DFT results

We ran SevenNet-l3i5 (machine-learned potential) on MgZnAl4O8 [Cm] (+1.5% biaxial strain in the (001) plane) and found that its volume is 10 A^3/atom.
Measurements on NaPb3 (Pm-3m) find a volume of 29.13 Å³/atom (diffraction). We ran GGA-PBEsol on NaPb3 [P4/mmm] and found that its volume is 28 A^3/atom.
Experimentally, TiTe (P63/mmc) has a volume of 20.34 Å³/atom (diffraction). When TiTe [F$\bar{4}$3m] is calculated with GGA-PBE, the volume is 32 A^3/atom.
We ran GFN1-xTB (tight binding) on Co$_{4}$GeSi$_{3}$ [R3] and found that its volume is 12 A^3/atom.
As measured, unstrained LaBr3 (P63/m) has a volume of 30.98 Å³/atom (diffraction). We ran vdW-DF2 on hexagonal LaBr$_{3}$ [P6$_{3}$/m] ((0001) plane strained biaxially by +1.2%) and found that its volume is 34 A^3/atom.
When InB$_{3}$As$_{4}$ [P$\bar{4}$3m] is calculated with r²SCAN, the volume is 17 A^3/atom.
When TaC (Fm-3m) is measured, the volume is 11.04 Å³/atom (diffraction). When TaC [P63/mmc] is calculated with GGA-PBE, the volume is 12 A^3/atom.
When In$_{4}$YAs$_{3}$N$_{8}$ [P3m1] is calculated with MACE-MPA-0 (machine-learned potential), the volume is 16 A^3/atom.